Simulation summary

* monoclinic ZnCdSn2P2As2 in #5, +2% uniaxial strain along [001]: HSE calculated direct band gap 0.834 eV, energy relative to the unstrained structure 1.875 meV per atom, uniaxial tensile stress (negative in compression) 1.210 GPa
* orthorhombic HfSnO4 in #65, -0.5% biaxial strain in the (001) plane: HSE calculated direct band gap 4.163 eV
* trigonal Ba2SCl2 in #164: r2SCAN+D3(BJ) calculated direct band gap 3.845 eV
* tellurantimony (Sb2Te3), +0.8% uniaxial strain along [1-100]: r2SCAN0+SOC calculated direct band gap 0.506 eV
* rhombohedral KIrSe2 in #160: LAK calculated direct band gap 1.544 eV
* monoclinic Li3TaO4 in #12, -2% biaxial strain in the (001) plane: HSE calculated direct band gap 3.658 eV [measured: unstrained Li3TaO4 (alloy, Fm-3m): smallest direct gap 4.95 eV (diffuse reflectance)]
* CsRb2LaI6 in R3: GGA-PBEsol (remark: doubtful: two programs disagree under PBEsol) calculated direct band gap 3.398 eV
* rhombohedral Ga4C3 in #166: r2SCAN+D3(BJ)-ATM calculated direct band gap 1.523 eV
* RbAlSe2 in I4/mcm: HSE calculated direct band gap 3.983 eV
* Al2AsSb in P3m1, +0.5% biaxial strain in the (0001) plane: r2SCAN+rVV10 calculated direct band gap 0.710 eV
* hexagonal CsLiS in #187: GGA-PBEsol calculated direct band gap 2.407 eV
* IO2F in Cc, +3% biaxial strain in the (010) plane: QSGW calculated direct band gap 5.051 eV